| Compound | Space group | System | Functional | Remark | Result | lab value |
|---|---|---|---|---|---|---|
| RbH8InN4 | P4/n, tetragonal | +1.5% biaxial strain in the (001) plane, other dimensions held | PBE0@PBE | - | calculated smallest direct gap 4.755 eV | - |
| kesterite-type CNTSe | - | +1.5% biaxial strain in the (110) plane | DFT-PBE | - | density of states within about 0.2 eV of the Fermi level 0.720 states/eV per atom | - |
| C15 HfMo2 | - | +0.5% uniaxial strain along [110] | DFT-r2SCAN | - | density of states within about 0.2 eV of the Fermi level 0.489 states/eV per atom; energy relative to the unstrained cell 0.266 meV/atom; uniaxial stress, positive in tension 1.016 GPa | - |
| wurtzite gallium nitride | P63mc, hexagonal | - | PW91 | - | calculated band gap 1.72 eV | band gap = 3.4 eV (hexagonal) |
| alpha-molybdenum monoboride | - | - | MS2 | - | calculated band gap 0.00 eV | band gap = 0 eV (α, metallic, no gap) |
| K2CdF2I2 | P4/mmm, tetragonal | - | PBEsol+D3 | doubtful: it includes the strain energy of another functional's geometry | energy of formation -1.95 eV per atom | - |
| GaAlO3 | R3, rhombohedral | +1% biaxial strain in the (0001) plane | DFT-PBEsol | - | strain normal to the (0001) plane -0.605 % | - |
| SrCaO2 | P-6m2, hexagonal | +2% uniaxial strain along [1-100] | GLLB-SC | - | calculated smallest direct gap 6.482 eV | - |
| GeWO5 | I4mm, tetragonal | at 6 GPa | DFT-PBE | - | volume 15.7 Å³ per atom | - |
| LiLa3In4 | I4mm | - | SevenNet-0 (machine-learned potential) | - | elastic constant C44 8.41 GPa | - |
| zinc-blende germanium carbide | F-43m, cubic | - | r2SCAN+rVV10 | - | energy relative to the P63/mmc structure -504.9 meV/atom | - |
| orthorhombic perovskite barium titanate | - | -2% biaxial strain in the (100) plane | rigid-ion Morse (force field) | doubtful | volume 12.6 Å³ per atom | unstrained BaTiO3 (Amm2): volume = 12.85 Å³/atom (diffraction) |
| CdGeTe2 | I4/mcm, tetragonal | - | DFT (LDA) | - | volume 26.6 Å³ per atom | - |
| YbSi | Cmcm | +0.8% uniaxial strain along [100] | MACE-MPA-0 (machine-learned potential) | without LO-TO splitting | top optical phonon 360 cm⁻¹ | - |
| ZrBr2 (zirconium dibromide) | - | 2D sheet | WC | doubtful | mean electron mass 0.65 electron masses | - |
| In3GaAl2N6 | P3m1, trigonal | P3m1 order with 12% unlike pairs | PBE+D3 | doubtful: it includes the strain energy of another functional's geometry | energy relative to the P3m1 order with 25% unlike pairs -1.957 meV/atom | - |
| Bi2S3 (bismuth sulfide) | - | 2D sheet | HSE06@PBE | - | calculated band gap 1.70 eV | - |
| anti-CdCl2-type cesium oxide | - | -1.5% biaxial strain in the (0001) plane | DFT-r2SCAN | - | mean electron mass 0.39 electron masses | - |
| SnSi3O8 | Immm, orthorhombic | - | DFT-PBEsol | - | lowest optical phonon at the zone centre (negative if imaginary) 120.3 cm⁻¹ | - |
| RuCo3 | R-3m | -3% biaxial strain in the (0001) plane, other dimensions held | DFT-PBE | - | density of states within about 0.2 eV of the Fermi level 1.270 states/eV per atom; mean Fermi velocity 3.258 10⁵ m/s; spin polarisation near the Fermi level -29.81 %; largest spin moment on one atom 1.607 μB | - |
| PtTiSi | F-43m, cubic | - | DFT-PBEsol | - | net moment 0.07 μB per atom | - |
| SrGa2TiO6 | R32, rhombohedral | - | AM05 | doubtful | hole mass (harmonic mean over directions) 1.885 m_e | - |
| Si2AsP | - | 2D sheet | DFT-PBE | doubtful | ionization potential 5.63 eV | - |
| Mn2PtGa | Pmmm | +2% uniaxial strain along [010] | LDA (VWN) | - | net moment 0.00 μB per atom | - |
| La2Y2Si3 | P-6m2 | at 4.5 GPa | DFT-PBE | - | calculated band gap 0.00 eV | - |
| Sr7MnIr2O12 | R32 | - | PBE+U | - | energy of formation -2.56 eV per atom | - |
| KCuI3 | P63/mmc | - | DFT-PBE | - | density of states within about 0.2 eV of the Fermi level 0.800 states/eV per atom | - |
| Cd4SeS3 | P-43m | - | DFT-PBEsol | - | Poisson's ratio (Hill average) 0.370; longitudinal speed of sound in a polycrystal 4.011 km/s; transverse speed of sound in a polycrystal 1.823 km/s; elastic Debye temperature 207.6 K | - |
| InGaAl2O6 | Cm | - | DFT-r2SCAN | - | hole mass (harmonic mean over directions) 3.294 m_e | - |
| SrAl2PbO6 | Imm2, orthorhombic | - | DFT-PBE | - | energy of formation -2.26 eV per atom | - |
| Cd2STe | P3m1, trigonal | - | Stillinger-Weber (force field) | - | volume 29.1 Å³ per atom | - |
| Na3AsS3 (sodium thioarsenite) | R3c, rhombohedral | - | PET-MAD-S 1.6 (machine-learned potential) | - | volume 22.0 Å³ per atom | Na3AsS3 (P213): volume = 22.45 Å³/atom (diffraction) |